DFT results

D03 V3Al, element: N by DFT-PBE -> avg. E_bind of interstitial N 2.22 eV per atom, volumetric strain ΔV/V0 due to filling with N 6.0 %, decomposition energy after filling with nitrogen (negative if stable) 126 meV atom⁻¹, magnitude of the volume change per added N atom 3.4 Å^3, average binding energy Eb of the nitrogen filling the structure 2.22 eV
Pt2NiAl (Fm-3m) by DFT (r2SCAN) -> volume per atom 13.6 Å^3/atom
SrNi2As2 (I4/mmm) by DFT (r2SCAN) -> formation enthalpy -0.73 eV per atom
V3GaB4 (P-6m2) by DFT-PBE -> volume per atom 9.7 Å^3/atom
MnOCl2 (Immm) by r2SCAN+rVV10 -> energy of the lowest non-ferromagnetic order relative to the ferromagnetic state -235 meV per magnetic atom
aluminum antimonate (I4_1md) by DFT (r2SCAN) -> ion-clamped dielectric constant (r²SCAN) 3.65
Ni2ZrGa (R-3m) by DFT (r2SCAN) -> B0 151 GPa
I2O5 (C2/c) by r2SCAN+D4 -> formation enthalpy -0.23 eV per atom; vs observed: I2O5 (P21/c): formation enthalpy -158.07 kJ/mol (298 K)
Sr2BC2N2(CN) (P1) by DFT (r2SCAN) -> net spin moment 0.00 μ_B/atom
NiRu2B2 (P4/mbm) by DFT (r2SCAN) -> modulus of rigidity (G) 139 GPa, Young's modulus of elasticity 366 GPa
Pt3Cu6Zn9P2 (Amm2) by DFT (r2SCAN) -> calculated energy band gap 0.00 eV
SrCaPb (Pnma) by DFT (r2SCAN) -> density ρ 5.19 g/cc, ΔE vs. competing phases -45 meV atom⁻¹, atomization energy per atom 2.99 eV per atom
lithium monosilicide (I4_1/amd) by DFT (r2SCAN) -> formation enthalpy -0.13 eV per atom; vs observed: LiSi (I41/a): formation enthalpy -37 kJ/mol, or -0.19 eV per atom (at 298 K, from hydrogen sorption equilibria)
BaSrCu5O8 (Pmmm) by DFT (r2SCAN) -> formation enthalpy -1.34 eV per atom
Ni3Ge(BO3)2(CO3)2 (R-3) by DFT (r2SCAN) -> formation enthalpy -1.74 eV per atom
KCuMnF7 (Imma) by r2SCAN+U -> density ρ 3.43 g/cc, ΔE vs. competing phases 15 meV atom⁻¹